Within DFT (PBE), ordered In₀.₂₅Ga₀.₇₅P₀.₂₅Sb₀.₇₅ [#160] is found to have a density of 5.178 g/cm³, a mean distance to the nearest neighbour of 2.568 Å, a lattice constant a of 8.662 Å, a lattice constant c of 10.66 Å and a mean distance from the P site to its 4 nearest neighbours of 2.511 Å.
In2AlAs3 [P3m1] was studied in DFT (r2SCAN), where its density equals 5.023 g/cm³, its mean distance to the nearest neighbour equals 2.545 Å, its lattice constant a equals 4.215 Å, its lattice constant c equals 10.35 Å and its mean distance from the As site to its 4 nearest neighbours equals 2.584 Å.
ReO3-type WO₃ (biaxial ε_∥ = +1%, (001) plane) was studied in DFT (PBE), where its density equals 6.705 g/cm³, its mean distance to the nearest neighbour equals 1.925 Å, its shortest distance from W to its first shell of neighbours equals 1.914 Å, its longest distance from W to its first shell of neighbours equals 1.936 Å and its strain normal to the (001) plane equals -0.143 %. Experiment gives unstrained WO3 (P21/c) a density of 7.16 g/cm³ (crystalline, approximate).
HfTiMoN₃ [#156] was studied in DFT (PBE), where its density equals 9.602 g/cm³, its mean distance to the nearest neighbour equals 2.172 Å, its lattice constant a equals 3.108 Å, its lattice constant c equals 7.533 Å and its mean distance from the Mo site to its 6 nearest neighbours equals 2.202 Å.
Within DFT (r2SCAN), skutterudite RhSb₃ is found to have a density of 7.710 g/cm³, a mean distance to the nearest neighbour of 2.627 Å, a lattice constant a of 9.309 Å and a mean distance from the Rh site to its 6 nearest neighbours of 2.627 Å. Experimentally, it has a density of 7.96 g/cm³ (X-ray density) and a = 9.232 Å (CoAs3 type).
ScPbSe₂I [#119] was studied in DFT (PBEsol), where its density equals 5.295 g/cm³, its mean distance to the nearest neighbour equals 2.764 Å, its lattice constant a equals 4.478 Å, its lattice constant c equals 16.80 Å and its mean distance from the Pb site to its 6 nearest neighbours equals 3.088 Å.
Heusler Ni₂MnGe [#225] was studied in DFT (PBE), where its density equals 8.312 g/cm³, its mean distance to the nearest neighbour equals 2.514 Å, its lattice constant a equals 5.806 Å and its mean distance from the Ge site to its 8 nearest neighbours equals 2.514 Å. Experiment gives it a = 5.822 Å (L2_1 Heusler, cubic, 300 K, x-ray diffraction).
K₂InBO₄ [#216] was studied in DFT (r2SCAN), where its density equals 3.503 g/cm³, its mean distance to the nearest neighbour equals 1.996 Å, its lattice constant a equals 7.978 Å and its mean distance from the In site to its 4 nearest neighbours equals 1.984 Å.
Be2ZnCd3SSe5 [P3m1] was studied in DFT (PBE), where its density equals 4.945 g/cm³, its mean distance to the nearest neighbour equals 2.417 Å, its lattice constant a equals 4.016 Å, its lattice constant c equals 20.38 Å and its mean distance from the Be site to its 4 nearest neighbours equals 2.366 Å.
Within DFT (PBE), PdFeZn₂ [#123] is found to have a density of 8.892 g/cm³, a mean distance to the nearest neighbour of 2.632 Å, a lattice constant a of 2.780 Å, a lattice constant c of 7.080 Å and a mean distance from the Fe site to its 8 nearest neighbours of 2.618 Å.
CsAu [#221] was studied in DFT (PBEsol), where its density equals 7.504 g/cm³, its mean distance to the nearest neighbour equals 3.619 Å, its lattice constant a equals 4.179 Å and its mean distance from the Cs site to its 8 nearest neighbours equals 3.619 Å. In the lab, CsAu (Pm-3m) shows a density of 7.065 g/cm³ (CsCl type) and a = 4.258 Å (293 K, diffraction).
TiFe₂Pd [#99] was studied in DFT (PBE), where its density equals 8.068 g/cm³, its mean distance to the nearest neighbour equals 2.567 Å, its lattice constant a equals 3.063 Å, its lattice constant c equals 5.835 Å and its mean distance from the Fe site to its 12 nearest neighbours equals 2.703 Å.
Within DFT (PBE), Mg₁₀Al₃Sn [#8] is found to have a density of 2.385 g/cm³, a mean distance to the nearest neighbour of 2.892 Å, a lattice constant a of 15.75 Å, a lattice constant b of 6.070 Å, a lattice constant c of 7.234 Å and a β of the conventional cell of 117.0 °.
Within DFT (PBE), Mn2HgPb [P4/mmm] (remark: not the ground state) is found to have a density of 10.64 g/cm³, a mean distance to the nearest neighbour of 2.921 Å, a lattice constant a of 3.467 Å, a lattice constant c of 6.723 Å and a mean distance from the Pb site to its 10 nearest neighbours of 3.143 Å.
Within DFT (PBE), Y2O2Te [I4/mmm] is found to have a density of 5.776 g/cm³, a mean distance to the nearest neighbour of 2.489 Å, a lattice constant a of 3.938 Å, a lattice constant c of 12.51 Å and a mean distance from the Y site to its 4 nearest neighbours of 2.248 Å.
SrFe₂As₂ [#139] was studied in DFT (PBEsol), where its density equals 6.697 g/cm³, its mean distance to the nearest neighbour equals 2.472 Å, its lattice constant a equals 3.923 Å, its lattice constant c equals 11.25 Å and its mean distance from the Sr site to its 16 nearest neighbours equals 3.326 Å. When it is measured, the density is 6.098 g/cm³ (ThCr2Si2 type, single crystal, 250 K, single-crystal x-ray diffraction) and a = 3.92, c = 12.36 Å (tetragonal, 298 K).
Within DFT (PBE), Hg₃S₂Se [#164] is found to have a density of 9.119 g/cm³, a mean distance to the nearest neighbour of 2.813 Å, a lattice constant a of 3.991 Å, a lattice constant c of 9.832 Å and a mean distance from the Hg site to its 6 nearest neighbours of 2.828 Å.
Within DFT (PBE), HfSi₂O₆ [#21] (under 12 GPa) is found to have a density of 4.270 g/cm³.
Ta₂Nb₄C₃ [#12] (C2/m ordering, 39% unlike pairs) was studied in DFT (r2SCAN), where its density equals 10.13 g/cm³, its mean distance to the nearest neighbour equals 2.193 Å, its lattice constant a equals 11.31 Å, its lattice constant b equals 3.127 Å, its lattice constant c equals 7.349 Å and its β of the conventional cell equals 103.9 °.
Within DFT (PBE), In₅Sb₄Bi [#160] is found to have a density of 5.662 g/cm³, a mean distance to the nearest neighbour of 2.882 Å, a lattice constant a of 4.726 Å, a lattice constant c of 57.77 Å and a mean distance from the In site to its 4 nearest neighbours of 2.893 Å.
hcp Sc [P63/mmc] was studied in DFT (PBE), where its density equals 3.036 g/cm³, its mean distance to the nearest neighbour equals 3.213 Å, its lattice constant a equals 3.318 Å, its lattice constant c equals 5.158 Å and its mean distance from the Sc site to its 12 nearest neighbours equals 3.265 Å. When it is measured, the density is 3 g/cm³ (hcp) and a = 3.309, c = 5.268 Å (hexagonal close packed, 298 K, average of several determinations).
Within DFT (PBE), TaVN₂ [#156] is found to have a density of 9.053 g/cm³, a mean distance to the nearest neighbour of 1.908 Å, a lattice constant a of 3.091 Å, a lattice constant c of 5.761 Å and a mean distance from the V site to its 4 nearest neighbours of 1.914 Å.
ordered MgSn₀.₅Ge₀.₅O₃ [#146] was studied in DFT (PBE), where its density equals 5.217 g/cm³, its mean distance to the nearest neighbour equals 1.976 Å, its lattice constant a equals 5.180 Å, its lattice constant c equals 13.80 Å and its mean distance from the Mg site to its 3 nearest neighbours equals 2.047 Å.
Within DFT (PBEsol), MoP [#216] is found to have a density of 5.468 g/cm³, a mean distance to the nearest neighbour of 2.322 Å, a lattice constant a of 5.362 Å and a shortest distance from Mo to another atom of 2.322 Å. When MoP (P-6m2) is measured, the density is 7.2 g/cm³ (X-ray).
Within DFT (PBE), ScIn₃O₆ [#155] (R32 ordering, 38% unlike pairs) is found to have a density of 6.219 g/cm³, a mean distance to the nearest neighbour of 2.127 Å, a lattice constant a of 5.522 Å and a lattice constant c of 29.45 Å.
Within DFT (PBEsol), TiSnO [P3m1] is found to have a density of 5.387 g/cm³, a mean distance to the nearest neighbour of 2.308 Å, a lattice constant a of 3.118 Å, a lattice constant c of 6.685 Å and a mean distance from the O site to its 3 nearest neighbours of 1.935 Å.
Y₃InO [#221] was studied in DFT (PBEsol), where its density equals 6.283 g/cm³, its mean distance to the nearest neighbour equals 2.555 Å, its lattice constant a equals 4.719 Å and its mean distance from the Y site to its 2 nearest neighbours equals 2.359 Å.
TiSi2C3 [Imm2] was studied in rev-vdW-DF2, where its density equals 3.420 g/cm³, its mean distance to the nearest neighbour equals 1.804 Å, its lattice constant a equals 2.793 Å, its lattice constant b equals 3.065 Å, its lattice constant c equals 15.89 Å and its mean distance from the Ti site to its 2 nearest neighbours equals 2.010 Å.
Within DFT (PBE), rutile-type TaO₂ is found to have a density of 9.836 g/cm³, a mean distance to the nearest neighbour of 2.024 Å, a lattice constant a of 4.997 Å, a lattice constant c of 2.880 Å and a mean distance from the Ta site to its 6 nearest neighbours of 2.065 Å. Measurements on TaO2 (P42/mnm) find a density of 10 g/cm³ (tetragonal, 298 K) and a = 4.709, c = 3.065 Å (tetragonal).
Within DFT (PBEsol), GeSi7C8 [R3m] is found to have a density of 3.598 g/cm³, a mean distance to the nearest neighbour of 1.891 Å, a lattice constant a of 3.099 Å, a lattice constant c of 60.81 Å and a mean distance from the Ge site to its 4 nearest neighbours of 1.940 Å.
ZnFeTe₂ [#47] was studied in DFT (PBEsol), where its density equals 7.382 g/cm³, its mean distance to the nearest neighbour equals 2.763 Å, its lattice constant a equals 3.800 Å, its lattice constant b equals 4.010 Å, its lattice constant c equals 5.555 Å and its mean distance from the Fe site to its 6 nearest neighbours equals 2.768 Å.
Within PBE+D3(BJ), AuScI₄ [#12] is found to have a density of 5.962 g/cm³, a mean distance to the nearest neighbour of 2.891 Å, a lattice constant a of 13.60 Å, a lattice constant b of 4.129 Å, a lattice constant c of 7.489 Å and a β of the conventional cell of 96.97 °.